Simulation summary

ordered PbHf$_{0.5}$Zr$_{0.5}$O$_{3}$ (space group P1, No. 1) by GGA-PBEsol → crystal density 9.102 g/cc, nearest-neighbor distance averaged over all atoms 2.114 angstrom, cell length a 4.120 angstrom, lattice constant b 5.842 angstrom, lattice parameter c 5.914 angstrom, average distance from Zr to its 6 nearest neighbors 2.100 angstrom
Rb$_{2}$LiTlCl$_{6}$ (space group Fm$\bar{3}$m, No. 225) by r²SCAN → crystal density 3.629 g/cc, nearest-neighbor distance averaged over all atoms 2.774 angstrom, cell length a 10.29 angstrom, average nearest-neighbor distance at the 12-coordinate Rb site 3.637 angstrom
CsTaAs$_{2}$ (space group I$\bar{4}$2d, No. 122) by HSE → crystal density 4.985 g/cc, nearest-neighbor distance averaged over all atoms 2.782 angstrom, cell length a 7.535 angstrom, lattice parameter c 10.88 angstrom, average nearest-neighbor distance at the 4-coordinate Cs site 3.853 angstrom
MgGa$_{2}$Se$_{4}$ (magnesium gallium selenide) (space group R$\bar{3}$m, No. 166) by r²SCAN+D3(BJ) → crystal density 4.751 g/cc, nearest-neighbor distance averaged over all atoms 2.405 angstrom, cell length a 3.881 angstrom, lattice parameter c 38.55 angstrom, average nearest-neighbor distance at the 4-coordinate Ga site 2.440 angstrom [experiment: a = 3.95, c = 38.893 Å]
Mo6SiAs (space group Pm-3) by r²SCAN → crystal density 9.527 g/cc, nearest-neighbor distance averaged over all atoms 2.512 angstrom, cell length a 4.909 angstrom, average nearest-neighbor distance at the 14-coordinate Mo site 2.853 angstrom
La$_{2}$Pd$_{3}$Ge (space group R$\bar{3}$m, No. 166) by r²SCAN → crystal density 9.251 g/cc, nearest-neighbor distance averaged over all atoms 2.838 angstrom, cell length a 5.692 angstrom, lattice parameter c 12.85 angstrom, average nearest-neighbor distance at the 12-coordinate Pd site 3.011 angstrom
CaB2C2 (space group Pnnm) by HSE → crystal density 2.601 g/cc, nearest-neighbor distance averaged over all atoms 1.778 angstrom, cell length a 4.618 angstrom, lattice constant b 8.415 angstrom, lattice parameter c 2.817 angstrom, average nearest-neighbor distance at the 12-coordinate Ca site 2.647 angstrom
HfNbC (space group R3m) by r²SCAN → crystal density 10.33 g/cc, nearest-neighbor distance averaged over all atoms 2.211 angstrom, cell length a 3.213 angstrom, lattice parameter c 15.29 angstrom, average nearest-neighbor distance at the 3-coordinate Hf site 2.264 angstrom
Tl2PbICl3 (space group Cm) by GGA-PBEsol → crystal density 5.388 g/cc, nearest-neighbor distance averaged over all atoms 2.959 angstrom, cell length a 16.25 angstrom, lattice constant b 4.382 angstrom, lattice parameter c 8.389 angstrom, angle β between the conventional lattice vectors a and c 118.8 degrees
HfNb$_{5}$ (space group Cmmm, No. 65) by GGA-PBEsol → crystal density 9.846 g/cc, nearest-neighbor distance averaged over all atoms 2.827 angstrom, cell length a 4.661 angstrom, lattice constant b 9.953 angstrom, lattice parameter c 4.675 angstrom, average nearest-neighbor distance at the 8-coordinate Hf site 2.899 angstrom
Al$_{4}$NAs$_{3}$ (space group Pmm2, No. 25) by r²SCAN → crystal density 3.786 g/cc, nearest-neighbor distance averaged over all atoms 2.186 angstrom, cell length a 3.778 angstrom, lattice constant b 7.677 angstrom, lattice parameter c 5.243 angstrom, average Al-site bond length (first coordination sphere) 2.210 angstrom
RbPTe3 (space group Immm) by GGA-PBEsol → crystal density 5.149 g/cc, nearest-neighbor distance averaged over all atoms 2.734 angstrom, cell length a 7.527 angstrom, lattice constant b 7.839 angstrom, lattice parameter c 10.91 angstrom, average Te-site bond length (first coordination sphere) 2.537 angstrom